Simulation summary

Task: estimate the r2SCAN result for Al₂CuPt₄Co (Amm2).
Answer: largest site-resolved magnetic moment 2.07 μ_B, magnetic polarization J 0.24 T, absolute value of the spin polarization at EF 32 % and E(lowest non-FM order) − E(FM) 31 meV per magnetic atom

Q: What does r2SCAN give for Sr2MgNi2 (P4/mbm)?
A: The largest site-resolved magnetic moment is 0.31 μ_B, the magnetic polarization J is 0.05 T, the absolute value of the spin polarization at EF is 10 % and the E(lowest non-FM order) − E(FM) is 5 meV per magnetic atom.

Q: What does r2SCAN give for NbZr (Pm3̄m)?
A: The largest site-resolved magnetic moment is 0.95 μ_B, the magnetic polarization J is 0.00 T, the absolute value of the spin polarization at EF is 0.0 % and the E(lowest non-FM order) − E(FM) is -20 meV per magnetic atom.

Task: estimate the r2SCAN result for GaTi₂Zr (Amm2) (remark: the magnetic order is undecided).
Answer: largest site-resolved magnetic moment 0.99 μ_B, magnetic polarization J 0.11 T and absolute value of the spin polarization at EF 2 %

Q: What does r²SCAN+U give for crednerite (MnCuO₂)?
A: The largest site-resolved magnetic moment is 3.39 μ_B, the magnetic polarization J is 0.00 T and the E(lowest non-FM order) − E(FM) is -26 meV per magnetic atom.
When MnCuO2 (C2/m) is measured, the ordered moment is 3.03 μB (for Mn, roughly, at 4 K, by neutron diffraction, on a powder).

Task: estimate the r2SCAN result for AlGdSi (P6̄m2).
Answer: largest site-resolved magnetic moment 7.12 μ_B, magnetic polarization J 0.00 T, absolute value of the spin polarization at EF 0.0 % and E(lowest non-FM order) − E(FM) -22 meV per magnetic atom

Task: estimate the PBE result for Gd3Sc3Pd2Ge (P-62m).
Answer: largest site-resolved magnetic moment 7.12 μ_B, magnetic polarization J 1.30 T, absolute value of the spin polarization at EF 9 % and E(lowest non-FM order) − E(FM) 7 meV per magnetic atom

Task: estimate the r2SCAN result for AuPt₇RhOs (Pm).
Answer: largest site-resolved magnetic moment 0.81 μ_B, magnetic polarization J 0.23 T, absolute value of the spin polarization at EF 3 % and E(lowest non-FM order) − E(FM) 9 meV per magnetic atom